Simulation summary

| Formula | Symmetry | System | measured | Functional | Remark | Result |
|---|---|---|---|---|---|---|
| Nb5HfC4 | No. 12 | - | - | r2SCAN meta-GGA | - | cell volume per atom 13 Å³ per atom |
| Nb15Ba8AsO48 | No. 8 | - | - | r²SCANh | - | cell volume per atom 14 Å³ per atom |
| Mo17NiN36 | No. 160 | (10-11)-oriented surface | - | r2SCAN meta-GGA | - | surface energy per unit area 2.4 J/m2 |
| Sc5SiTe5 | No. 8 | - | - | r2SCAN meta-GGA | - | magnetization M 0.0 μ_B/atom |
| Bi6SbO12 | No. 148 | - | - | DFT (PBEsol) | - | shear modulus 30 GPa; tensile modulus 83 GPa |
| lithium zinc phosphide | No. 216 | neutral Zn vacancy | - | r2SCAN meta-GGA | - | total magnetic moment difference (cell with one vacancy minus perfect cell) 0.00 μB |
| Y3ZrP4O16 | No. 1 | - | - | r2SCAN meta-GGA | - | formation energy from the elements -3.1 eV atom⁻¹ |
| tetragonal AIS | - | element: H | - | the filling of voids (r²SCAN+rVV10) | - | number of H atoms inserted per formula unit 4 |
| In2GeSe | No. 122 | - | - | r2SCAN meta-GGA | - | formation energy from the elements -0.3 eV atom⁻¹ |
| V7PtCa12O32 | No. 1 | - | - | r2SCAN meta-GGA | the magnetic order is undecided | magnetization M 0.0 μ_B/atom |
| ZnCu2Pt | No. 123 | (001)-oriented surface | - | r2SCAN meta-GGA | - | surface energy per unit area 1.8 J/m2 |
| BGO | No. 220 | neutral Bi vacancy | - | r2SCAN meta-GGA | - | total magnetic moment difference (cell with one vacancy minus perfect cell) 1 μB |
| RbHgNO3Br2 | No. 194 | - | - | r²SCAN+rVV10 | - | formation energy from the elements -0.9 eV atom⁻¹ |
| 1T-hafnium disulphide | No. 164 | (0001)-oriented surface | - | r²SCAN+D4 | - | surface energy per unit area 0.1 J/m2 |
| Al4ZnBa3 | No. 59 | - | - | r2SCAN meta-GGA | - | formation energy from the elements -0.3 eV atom⁻¹ |
| nickel metavanadate | No. 2 | - | - | r²SCAN+U (on a learned potential's structures, which DFT didn't relax again where its forces were small, with any size correction from that potential's own relaxations) | here with no correction for the supercell's size | migration energy E_m of Cu_i along the easiest route 1.408 eV |
| ThNi5 | P6/mmm | (20-21) surface | - | r2SCAN meta-GGA | - | surface energy per unit area 2.1 J/m2 |
| Ti2Ge | No. 189 | (10-11)-oriented surface | - | r2SCAN meta-GGA | - | surface energy per unit area 2.1 J/m2 |
| Nd4Zr3TiO14 | R-3m | - | - | an optimally tuned hybrid (PBE-based) | 4f levels left out | calculated difference between the minimum direct gap and the fundamental gap with the optimally tuned hybrid functional 0.00 eV; optimally tuned α_SR 23.6 %; spatial spread of the Wannier orbital on which the hybrid functional is tuned 1.27 Å² |
| Ga3Ni4Y2 | No. 64 | (150)-oriented surface, spin-unpolarized | - | r2SCAN meta-GGA | - | WF 3.6 eV |
| Ga3InSe4 | No. 186 | - | - | r2SCAN meta-GGA | - | magnetization M 0.0 μ_B/atom |
| iron(II) aluminate | No. 141 | - | FeAl2O4 (Fd-3m): shear modulus = 84.5 GPa (single crystal, MHz ultrasonics) | r2SCAN meta-GGA | - | shear modulus 83 GPa; tensile modulus 221 GPa |
| Bi2CaSe4 | No. 166 | - | - | HSE06 hybrid DFT | - | calculated minimum vertical gap between the valence and conduction bands 1.31 eV; calculated electronic band gap E_g with SOC included 0.56 eV |
| Tc3Sb4 | No. 12 | - | - | r2SCAN meta-GGA | - | elongation of the equilibrium crystal habit 1.13; ECS flatness 1.01; percentage area of the main crystallographic form in the equilibrium habit 14 %; ⟨γ⟩_Wulff 1.187 J/m2; energy of formation of a 5 nm nanocrystal 0.160 eV atom⁻¹; ECS sphericity 0.95 |